Task: estimate the PBEsol result for ZrTa2Fe3 [P4/mmm].
Answer: average volume per atom 14.4 Å³/atom

In experiments on Ag3 Rb1 S2 (C2/m), the volume is 23.08 Å³/atom (diffraction).
Q: What does AM05 give for Ag3 Rb1 S2 [#12]?
A: The average volume per atom is 22.7 Å³/atom.

Q: What does PET-OMAD-S (machine-learned potential) give for Cd2 Pb8 S1 Se3 Te6 [#6] (remark: doubtful: the cells may differ in a second way, such as a distortion that only some of them made, so their differences needn't come from the stated change)?
A: The average volume per atom is 32.6 Å³/atom.

Task: estimate the MACE-MPA-0 (machine-learned potential) result for Al10 Ti1 W1 [#149].
Answer: average volume per atom 15.4 Å³/atom

Task: estimate the PBEsol result for Ta3NbRu2 [Pm].
Answer: average volume per atom 16.2 Å³/atom

Task: estimate the rev-vdW-DF2 result for Cl2 O2 Se1 [#43].
Answer: average volume per atom 22.7 Å³/atom

In experiments on CdTe (F-43m), the volume is 34.01 Å³/atom (diffraction).
Task: estimate the PET-OMat-S+D3(BJ) (machine-learned potential) result for cadmium telluride [#166].
Answer: average volume per atom 31.4 Å³/atom

Q: What does HSE06+D3 give for C<sub>28</sub>H<sub>32</sub>ZnO<sub>9</sub> [#5]?
A: The average volume per atom is 9.0 Å³/atom.

Q: What does PBEsol give for Fe1 Mg5 Pd4 [#123]?
A: The average volume per atom is 15.4 Å³/atom.

Q: What does r2SCAN give for Ba1 Pd1 Sn3 [#107]?
A: The average volume per atom is 27.3 Å³/atom.

Task: estimate the r2SCAN result for Hg3Mg5S7Se [P3m1].
Answer: average volume per atom 24.3 Å³/atom

Q: What does MACE-MPA-0 (machine-learned potential) give for Al3 As4 In3 N2 [#156]?
A: The average volume per atom is 21.6 Å³/atom.